Simulation summary

Ti8ON3 in C2/m, (201) surface; r²SCAN; work function 4.0 eV
tetragonal Hf2Hg(107) slab in I4/mmm, No. 139; r²SCAN; work function 4.0 eV
tetragonal Tm4ZrN5(001) slab in I4/m, No. 87; r²SCAN; work function 1.9 eV
orthorhombic Ba2Bi3(010) slab in Immm, No. 71; r²SCAN+rVV10; work function 3.7 eV
cubic Ti6AuIn(201) slab in Pm-3, No. 200; PBEsol; work function 4.0 eV
orthorhombic Sc4BSe3(201) slab in Cmmm, No. 65; r²SCAN; work function 3.4 eV
orthorhombic V5B6(111) slab in Cmmm, No. 65; r²SCAN; work function 4.7 eV
cubic IrSi(401) slab in P213, No. 198; r²SCAN; work function 4.9 eV; vs expt.: IrSi (Pnma): work function = 5.08 eV (photoemission in UHV)
Ti3P in P42/n, (001) surface; r²SCAN; work function 3.9 eV
hexagonal V2InC(10-10) slab in P63/mmc, No. 194; r²SCAN; work function 4.2 eV
monoclinic Ag2TeS2(11-1) slab in C2/m, No. 12; r²SCAN+rVV10; work function 4.5 eV
monoclinic Ni4GeSi3(10-2) slab in P21/m, No. 11, spin-unpolarized; r²SCAN; work function 5.0 eV
orthorhombic RuBe4(112) slab in Cmcm, No. 63; PBEsol; work function 4.9 eV
Y4ZnTe3 in Cmcm, (010) surface; r²SCAN+rVV10; work function 3.4 eV
Ta3SiC in Cmcm, (150) surface; r²SCAN; work function 4.1 eV
triclinic Bi6OsO12(10-1) slab in P-1, No. 2; r²SCAN; work function 3.9 eV
tetragonal Fe5Co4(107) slab in I4/mmm, No. 139; r²SCAN; work function 4.6 eV
Pd4Cu3Al2 in I4/mmm, (112) surface; r²SCAN; work function 4.7 eV
tetragonal Ti2Ni2In(100) slab in P42/mnm, No. 136, spin-unpolarized; r²SCAN; work function 3.9 eV
orthorhombic TaGa2(131) slab in Cmcm, No. 63; r²SCAN; work function 4.4 eV
NaTl in Cmcm, (111) surface; r²SCAN+rVV10; work function 2.9 eV
Sn4S5 in I4/m, (231) surface; r²SCAN+rVV10; work function 4.6 eV
SrRh2Ga3 in Cmcm, (130) surface; r²SCAN; work function 3.6 eV
triclinic Fe4Ni3(-211) slab in P-1, No. 2; r²SCAN; work function 4.9 eV